crystal; space group; system; functional; remark; volume [Å^3/atom]; lab value
AgRhGeS4; Imma; -; WC; -; 18.5; -
Ba2SnGeO6; P4/mmm; -; r²SCAN; -; 13.1; -
RbKOsO2F4; Cm; -; HSE06; -; 16.4; -
CH2ClI; Pna21; -1% biaxial strain in the (001) plane; PET-OMat-S+D3(BJ) (machine-learned potential); -; 19.1; unstrained CH2ClI (Pna21): volume 20.71 Å³/atom (180 K, diffraction)
rhombohedral double perovskite Ba2BiTaO6; -; -0.8% uniaxial strain along [11-20]; PET-OMat-S (machine-learned potential); doubtful: the cells may differ in a second way, such as a distortion that only some of them made, so their differences needn't come from the stated change; 16.2; -
Rh3Ni3Cu; Cm; -; PBEsol; -; 12.0; -
TiTaWCo; F-43m; -; PBEsol; -; 14.7; -
Li2RaGeSe4; I-42m; -0.8% uniaxial strain along [100]; r²SCAN; -; 26.8; -